When Mg(OH)2·H2O (Cc, No. 9) is calculated with r2SCAN meta-GGA, the average volume per atom is 8.1 Å³/atom.
We ran r2SCAN meta-GGA on ThCu2 (P6/mmm, No. 191) and found that its calculated band-gap energy is 0.00 eV.
When CaCu5-type YCu5 (P6/mmm, No. 191) is calculated with DFT (PBE), the average volume per atom is 15.0 Å³/atom. When it is measured, the volume is 14.81 Å³/atom (diffraction).
We ran r2SCAN meta-GGA on Sr2ZrReO6 (Pmc21, No. 26) and found that its mass per unit volume is 6.92 g/cm³ and its E_coh per atom is 6.33 eV atom⁻¹.
We ran r²SCAN+rVV10 on SrCdI4 (C2/m, No. 12) and found that its vacuum level difference across the freestanding monolayer is 0.00 eV.
We ran DFT (PBEsol) on Fe3VO6 (P-1, No. 2) and found that its average volume per atom is 9.8 Å³/atom.
We ran the learned potential PET-MAD, at its own relaxed structure and not DFT's on Sr2IrSi7 (P4mm, No. 99) and found that its atomic volume predicted by a machine-learning interatomic potential is 18.53 Å³/atom, its formation energy calculated with a machine-learned force field (MLFF) is -0.350 eV atom⁻¹ and its machine-learning force field (MLFF) energy above rival phases is 108 meV/atom.
We ran r2SCAN meta-GGA on half-Heusler ScPtSb (F-43m) and found that its mass per unit volume is 9.38 g/cm³, its E_hull (compound itself excluded from the hull) is -265 meV/atom and its E_coh per atom is 5.39 eV atom⁻¹.
We ran r2SCAN meta-GGA on NiS2 (R-3m, No. 166) and found that its average volume per atom is 16.5 Å³/atom. Experiment gives NiS2 (Pa-3) a volume of 15.32 Å³/atom (295 K, diffraction).
We ran r²SCAN+U on CrUO6 (Cccm, No. 66) (treated as non-magnetic) and found that its mass per unit volume is 4.08 g/cm³.
We ran DFT (PBE) on Ca5SbAs2 (I4/mcm, No. 140) and found that its average volume per atom is 28.4 Å³/atom.
We ran r2SCAN meta-GGA on Li2NiSn2 (I41/amd, No. 141) and found that its average volume per atom is 18.0 Å³/atom.
When BaMo6Se6S2 (R-3, No. 148) is calculated with DFT (PBE), the mass per unit volume is 6.26 g/cm³, the E_coh per atom is 4.91 eV atom⁻¹ and the density of states at the Fermi level is 0.71 per eV per atom.
We ran r²SCAN+rVV10 on Pd2Se3Cl (P-1, No. 2) and found that its net magnetization is 0.00 Bohr magnetons per atom.
When antifluorite Be2C is calculated with AFQMC on cohesion (against r²SCAN), the change in cohesive energy on going from DFT to auxiliary-field QMC is -0.18 eV atom⁻¹.
We ran r²SCAN+rVV10 on Cs2SnI6 (Fm-3m) and found that its ΔE_f is -1.08 eV atom⁻¹.
We ran r²SCAN+D4 on Li2LuBiI6 (P21/m, No. 11) and found that its net magnetization is 0.00 Bohr magnetons per atom.
When Ta4Co3B2 (Cmmm, No. 65) is calculated with DFT (PBE), the calculated band-gap energy is 0.00 eV.
When K3CoO4 (Pnma, No. 62) is calculated with r²SCAN+U, the maximum on-site magnetic moment is 2.34 μB, the spontaneous magnetization is 0.00 T and the energy of the lowest non-ferromagnetic order relative to the ferromagnetic state is -3 meV per magnetic atom.
We ran HSEsol on Na2BeAs2 (P-421m, No. 113) and found that its calculated band-gap energy is 1.11 eV.
When Al2VO3(OH)3 (Pnma, No. 62) is calculated with r²SCAN+U+rVV10 (remark: the magnetic order is undecided), the net magnetization is 0.17 Bohr magnetons per atom.
We ran r2SCAN meta-GGA on LiCo4O8 (F-43m, No. 216) and found that its average volume per atom is 9.5 Å³/atom.
When Rb2WBr6Cl (I41/amd, No. 141) is calculated with HSE06 hybrid DFT, the calculated band-gap energy is 1.14 eV.
We ran r²SCAN+rVV10 on Na2AuBi (P41212, No. 92) and found that its net magnetization is 0.00 Bohr magnetons per atom.
We ran DFT (PBE) on RbNiCrF6 (F-43m, No. 216) and found that its ΔE_f is -2.35 eV atom⁻¹.
We ran HSE06 hybrid DFT on hollandite-type MnO2 and found that its calculated band-gap energy is 3.05 eV. Experiment gives it a band gap of 1.3 eV (α).
When InGeTe3 (P-31m, No. 162) is calculated with r²SCAN+rVV10, the average volume per atom is 31.9 Å³/atom.
When Ra2ZnWO6 (Fm-3m, No. 225) is calculated with HSE06 hybrid DFT, the calculated band-gap energy is 4.46 eV.
When LiBi3O4Br2 (Amm2, No. 38) is calculated with optB86b-vdW, the average volume per atom is 19.0 Å³/atom.
When Cr2ThO6 (C2/m, No. 12) is calculated with r2SCAN meta-GGA, the maximum on-site magnetic moment is 1.66 μB, the spontaneous magnetization is 0.00 T and the energy of the lowest non-ferromagnetic order relative to the ferromagnetic state is -6 meV per magnetic atom.
When TlIr2Te2Cl3 (Cmcm, No. 63) is calculated with r²SCAN+rVV10, the net magnetization is 0.00 Bohr magnetons per atom.
We ran r2SCAN meta-GGA on KPtF6 (R-3, No. 148) and found that its calculated band-gap energy is 0.00 eV.